Simulation summary

In the lab, bulk TiO2 (rutile, P42/mnm) shows a band gap of 3.0 eV (bulk). The (110) surface of rutile TiO2 (P42/mnm) (13.0 Å film) was studied in DFT-PBEsol, where its calculated band-gap energy equals 2.1 eV.

Experimentally, SnS2 (P-3m1) has a band gap of 2.27 eV (monolayer). Within r²SCAN+rVV10, a sheet of 2H-SnS2 (P-3m1) (1 layer) is found to have a calculated band-gap energy of 1.9 eV.

The (010) surface of RuNiGe2 (Pmc21) (6.2 Å film) was studied in DFT-r2SCAN, where its calculated band-gap energy equals 0.0 eV.

L1₁-ordered PtCu(10-10) (6.3 Å thick film) was studied in BLYP, where its calculated band-gap energy equals 0.0 eV.

Within DFT-HSE06, the (11-20) surface of Al2PAs (R3m) (5.9 Å film) is found to have a calculated band-gap energy of 0.9 eV.

SnPtS2Se2 (Pm) was studied in PBE+D3(BJ), where its calculated band-gap energy equals 0.3 eV.

Within DFT-HSE06, Al2NP(11-20) (R3m, No. 160) (8.6 Å thick film) is found to have a calculated band-gap energy of 1.4 eV.

Within DFT-PBEsol, a (110) film of TiSnS4 (about 8 Å thick (on the ordered crystal's own axes)) is found to have a calculated band-gap energy of 0.6 eV.

Experiment gives YTaO4 (P2/c) an optical gap of 5.1 eV (at an unstated temperature, from absorption and luminescence, on a powder). M'-YTaO4(010) (10.8 Å thick film) was studied in BLYP, where its calculated band-gap energy equals 4.1 eV.

When bulk HfN (Fm-3m) is measured, the band gap is 0 eV (a metal, no gap). The (001) surface of rock-salt HfN (Fm-3m) (11.2 Å film) was studied in BLYP, where its calculated band-gap energy equals 0.0 eV.

Within DFT-r2SCAN, Ga2AlAs3(010) (Imm2, No. 44) (12.1 Å thick film) is found to have a calculated band-gap energy of 1.2 eV.

Within PBE0@PBE, In3GaP3As (P1) is found to have a calculated band-gap energy of 1.8 eV.

As measured, bulk ZnS (zincblende, F-43m) has a band gap of 3.54 eV (300 K, direct). Within HSE06@PBE, zinc blende ZnS(110) (9.6 Å thick film) is found to have a calculated band-gap energy of 3.4 eV.

In the lab, SrSe (Fm-3m) shows a band gap of 3.81 eV (single crystal, optical spectra). Within PBE0@PBE, rock salt SrSe is found to have a calculated band-gap energy of 3.9 eV.

Within DFT-PBE, a thin film exposing the (101) face of MoCo (around 8 Å thick, {111} surface in the parent cubic setting, substitutional Rh on the outermost Co sites) is found to have a calculated band-gap energy of 0.0 eV.

AuAg(11-20) (P-6m2, No. 187) (7.3 Å thick film) was studied in PBEsol+D3(BJ), where its calculated band-gap energy equals 0.0 eV.

Within DFT-PBEsol, a sheet of In2Ga4Se3S3 is found to have a calculated band-gap energy of 2.0 eV.

Within HSE03, W2MoSi6 (C222) is found to have a calculated band-gap energy of 0.2 eV.

BaGa4Sn(11-20) (P3m1, No. 156) (7.1 Å thick film) was studied in DFT (LDA), where its calculated band-gap energy equals 0.0 eV.

Within optB88-vdW, the (001) surface of diamond-cubic Ge (Fd-3m) (7.1 Å film, hydrogen-capped) is found to have a calculated band-gap energy of 1.5 eV.

Pt2GeSi(010) (P21/m, No. 11) (3.6 Å thick film) was studied in DFT (LDA), where its calculated band-gap energy equals 0.0 eV.

A thin film exposing the (001) face of TiAl2 (approx. thickness 12 Å, Pt instead of the outermost Al) was studied in WC, where its calculated band-gap energy equals 0.0 eV.

Within DFT-PBE, GeSiO4(100) (Cmmm, No. 65) (12.1 Å thick film) is found to have a calculated band-gap energy of 2.8 eV.

Experimentally, bulk GaAs0.5Sb0.5 (alloy, F-43m) has a band gap of 0.81 eV. Within vdW-DF2, Ga2AsSb(11-20) (P3m1, No. 156) (4.2 Å thick film) is found to have a calculated band-gap energy of 1.5 eV.